Calculated properties

tetragonal ordered MgMnSe0.5Te1.5 (P-4m2) / LDA (remark: not the ground state) / magnetic moment 1.25 μB per atom
rhombohedral MoNi3 (R-3m) / LDA+SOC / magnetic moment 0.22 μB per atom
Co5Ni (P4/mmm) / PBEsol / magnetic moment 1.45 μB per atom
hexagonal MnNbAl (P63/mmc) / HSE06 / magnetic moment 0.90 μB per atom
InFeB2O6 (R-3), +2% uniaxial strain along [11-20], other dimensions held / r2SCAN+rVV10 (remark: not the ground state) / magnetic moment 0.50 μB per atom
monoclinic VSCl (C2/m) / rVV10 / magnetic moment 0.15 μB per atom
cubic HfNi3 (Pm-3m), on the lattice of HfIr3 / LDA / magnetic moment 0.00 μB per atom
cubic perovskite BaFeO3, at 1.5 GPa / OFR2 / magnetic moment 0.70 μB per atom; vs experimental value: BaFeO3 (cubic perovskite, Pm-3m) at ambient pressure: saturation moment per atom = 0.7 μB (powder, in a saturating field, magnetisation)
La3FeRu2Co6 (C2/m) / r²SCAN / magnetic moment 0.94 μB per atom
tetragonal TiCo2Pt (P4/mmm), -2.25% biaxial strain in the (001) plane / PBEsol (remark: doubtful: the cells may be in different spin or electronic states, so their differences needn't come from the stated change) / magnetic moment 0.00 μB per atom
orthorhombic Ni6FeSb (Cmmm) / HSE06 / magnetic moment 0.90 μB per atom
L12 Ni3Al, +1% uniaxial strain along [001] / vdW-DF2 / magnetic moment 0.17 μB per atom; vs experimental value: unstrained Ni3Al (Pm-3m): saturation moment per atom = 0.0563 μB (magnetization measurement)
NiCuIn (Imma), on the lattice of NiAuIn / PBEsol / magnetic moment 0.00 μB per atom
hexagonal MnPd5 (P-62m), +2.25% shear strain between [1-100] and [11-20] / r²SCAN (remark: not the ground state) / magnetic moment 0.94 μB per atom
tetragonal CrRh2Sn (I4/mmm), +2% uniaxial strain along [110] / HSE03 / magnetic moment 0.00 μB per atom
cubic CsVF3 (Pm-3m) / PBEsol / magnetic moment 0.00 μB per atom
rutile VO2, at 2.5 GPa / LDA / magnetic moment 0.00 μB per atom
Hf4CoAg (P4/mmm) / PBEsol+SOC / magnetic moment 0.08 μB per atom
orthorhombic MnCo2Sn3 (Cmmm), -1% biaxial strain in the (100) plane / HSE06 (remark: doubtful: it relaxed to a cell whose proportions differ from the given one's by over 8%) / magnetic moment 1.20 μB per atom
Rb2VCl3F (Immm), +2.4% uniaxial strain along [001], other dimensions held / PBEsol (remark: not the ground state) / magnetic moment 0.43 μB per atom
hexagonal MnCN2 (P-6m2) / AM05 / magnetic moment 0.00 μB per atom
rhombohedral NaLi2MoF6 (R-3), -1.5% uniaxial strain along [0001] / HSE06 / magnetic moment 0.30 μB per atom
CaReBr5Cl (P1) / r2SCAN+rVV10 (remark: not the ground state) / magnetic moment 0.38 μB per atom
ZrCo2Al (I4/mmm) / HSE06 / magnetic moment 0.73 μB per atom; vs experimental value: ZrCo2Al (L2_1, Fm-3m): saturation moment per atom = 0.152 μB